Computed values

Li<sub>2</sub>SO<sub>4</sub> [Cmcm, orthorhombic] by PBEsol → atomic volume 9.7 Å3/atom [experiment: Li2SO4 (P21/c): volume = 11.70 Å³/atom (diffraction)]
Zn<sub>5</sub>Ga [P-6m2, hexagonal], ε_[1-100] = -3%, uniaxial by WC → atomic volume 14.2 Å3/atom
Pd [Fm-3m] by PBE → atomic volume 15.4 Å3/atom [experiment: volume = 14.71 Å³/atom (diffraction)]
SnZn<sub>3</sub>Te<sub>4</sub> [P4/mmm, tetragonal], 2 GPa by MACE-MPA-0 (machine-learned potential) → atomic volume 25.3 Å3/atom
Mg<sub>6</sub>CdZnO<sub>8</sub> [P4/mmm, tetragonal] by PET-MAD-S 1.6 (machine-learned potential) → atomic volume 10.0 Å3/atom
WMo<sub>2</sub>Si<sub>6</sub> [C222, orthorhombic], ε_[100] = +1%, uniaxial by PBEsol → atomic volume 13.3 Å3/atom
CsAgO [I4/mmm, tetragonal], I4/m starting geometry by PBE → atomic volume 28.8 Å3/atom [experiment: volume = 26.96 Å³/atom (diffraction)]
Ca<sub>2</sub>MnGe<sub>3</sub> [Pnnm, orthorhombic] by PBE → atomic volume 21.8 Å3/atom
CuI-V by PBE+D3(BJ) → atomic volume 25.1 Å3/atom [experiment: CuI (F-43m): volume = 27.74 Å³/atom (diffraction)]
VRuO<sub>4</sub> [Cmmm, orthorhombic] by PBE → atomic volume 10.2 Å3/atom
AuGaTe<sub>2</sub> [P-3m1, trigonal] by PBEsol → atomic volume 24.1 Å3/atom
NiPS<sub>3</sub> [C2/m, monoclinic] by r2SCAN+rVV10 → atomic volume 18.4 Å3/atom
InGaAlAs<sub>3</sub> [Pmm2, orthorhombic] by GFN1-xTB (tight binding) → atomic volume 23.6 Å3/atom
rock-salt PbTe [Fm-3m] by PBEsol → atomic volume 33.2 Å3/atom [experiment: volume = 33.36 Å³/atom (120 K, diffraction)]
VTi<sub>3</sub>Si<sub>4</sub> [Pmmm, orthorhombic] by PBEsol → atomic volume 13.8 Å3/atom
In<sub>3</sub>NP<sub>2</sub> [P3m1, trigonal] by PBEsol → atomic volume 21.9 Å3/atom
HfPdSi [Pnma, orthorhombic], 15 GPa by PET-MAD-S 1.6+D3(BJ) (machine-learned potential) → atomic volume 14.6 Å3/atom [experiment: HfPdSi (Pnma) at ambient pressure: volume = 16.05 Å³/atom (diffraction)]
SiGeN2O [P21], +2% biaxial strain in the (100) plane by PBEsol → atomic volume 13.3 Å3/atom
Mn<sub>2</sub>GeMoO<sub>7</sub> [Cm, monoclinic], -3% equibiaxial strain in (001) by PET-OMat-S (machine-learned potential) → atomic volume 13.4 Å3/atom
Ga<sub>3</sub>P<sub>2</sub>As [P3m1, trigonal], -1.6% equibiaxial strain in (0001) by CHGNet 0.3.0+D3(BJ) (machine-learned potential) → atomic volume 20.6 Å3/atom
delafossite PdCoO<sub>2</sub> [R-3m, rhombohedral], +2% equibiaxial strain in (0001) by LAK → atomic volume 11.2 Å3/atom
MnI<sub>2</sub> [C2/m, monoclinic] by rev-vdW-DF2 → atomic volume 32.7 Å3/atom
VCuCl<sub>2</sub>F [C2/m, monoclinic] by r2SCAN → atomic volume 17.8 Å3/atom
Zr<sub>2</sub>Ti<sub>2</sub>VN<sub>5</sub> [R-3m, rhombohedral], +0.8% equibiaxial strain in (0001) by PBEsol → atomic volume 10.2 Å3/atom
Hg<sub>2</sub>SeTe [P3m1, trigonal] by MACE-MPA-0 (machine-learned potential) → atomic volume 34.1 Å3/atom
CuGaO<sub>2</sub> [R3m, rhombohedral] by LDA → atomic volume 11.5 Å3/atom [experiment: CuGaO2 (R-3m): volume = 11.32 Å³/atom (diffraction)]
CuGaSSe [Cc, monoclinic] by PBEsol → atomic volume 19.8 Å3/atom
Pb<sub>2</sub>Sb<sub>2</sub>O<sub>5</sub> [P-3m1, trigonal] by rev-vdW-DF2 → atomic volume 16.6 Å3/atom
Ta<sub>2</sub>W<sub>3</sub>N<sub>5</sub> [P-6m2, hexagonal] by PBE → atomic volume 10.6 Å3/atom
Sc<sub>2</sub>InAlO<sub>6</sub> [R3, rhombohedral], 4 GPa by WC → atomic volume 10.9 Å3/atom
SnSiGe<sub>2</sub> [Pm, monoclinic], Pm ordering, 44% unlike pairs by PBE → atomic volume 25.8 Å3/atom
In<sub>6</sub>TeO<sub>12</sub> [R-3, rhombohedral] by SCAN → atomic volume 12.3 Å3/atom